DFT results

| Crystal | Symmetry | System | Method | Remark | Result | observed |
|---|---|---|---|---|---|---|
| SnCu2SiAs4 | No. 121 | - | r²SCAN | - | mean atomic volume 21.9 A^3/atom | - |
| PtIr2 | No. 139 | - | LDA | - | density of electronic states g(E) within roughly 0.2 eV on either side of the Fermi level 1.172 states/eV per atom; mean Fermi velocity ⟨vF⟩ 5.077 10⁵ m/s | - |
| Ca2Pd2In | Immm | - | PET-OMAD-S (machine-learned potential) | - | lowest zone-centre optic mode frequency (negative when imaginary) 75.31 cm-1 | - |
| Al2P2SeS5 | No. 8 | - | PBEsol+D3 | doubtful: it includes the strain energy of another functional's geometry | ΔEf -0.59 eV atom⁻¹ | - |
| MgB2GeN4 | No. 121 | at 8 GPa | r²SCAN | - | static relative permittivity 10.6 | - |
| CsC2N2Br | R-3m | - | r²SCAN | - | lowest zone-centre optic mode frequency (negative when imaginary) -148.9 cm-1 | - |
| SnSi7 | I-42m | - | r²SCAN | without LO-TO splitting | top zone-centre optical mode 506 cm-1 | - |
| α-platinum(IV) oxide | No. 186 | +2% equibiaxial strain in (0001) | B3LYP | - | calculated VBM–CBM gap 2.92 eV | PtO2 (P-3m1): band gap = 1.8 eV (nanostructure, quoted from Jin et al.) |
| Ba2CaSeO6 | Fm-3m | - | PBE0 | - | max. Γ phonon freq. (computed cell) 741.3 cm-1; mixing energy relative to Ba3SeO6 and Ca3SeO6 in the R-3 structure -102.3 meV atom⁻¹ | - |
| MgBe2F6 | P-31m | - | GGA-PBEsol | without LO-TO splitting | top zone-centre optical mode 635 cm-1 | - |
| Al2SbBi | No. 122 | in the Ga2SbBi lattice | TASK | - | calculated direct gap Eg,dir 1.948 eV | - |
| PbCu2Te3 | No. 44 | - | LDA | - | mean atomic volume 28.3 A^3/atom | - |